| formula | space group | case | functional | calculated E_gap [eV] | experiment |
|---|---|---|---|---|---|
| orthorhombic LaPO4 (lanthanum phosphate) | Cmcm, orthorhombic | - | DFT (r2SCAN) | 5.43 | LaPO4 (P21/c): optical gap 8.0 eV (host exciton creation energy near 10 K) |
| cubic Ti3Tl | Pm-3m, cubic | non-spin-polarized | DFT (r2SCAN) | 0.00 | - |
| elpasolite Cs2KYF6 | - | - | DFT (r2SCAN) | 7.56 | - |
| tetragonal BaCdTe2 | I4/mcm, tetragonal | - | hybrid DFT (HSE06) | 1.83 | - |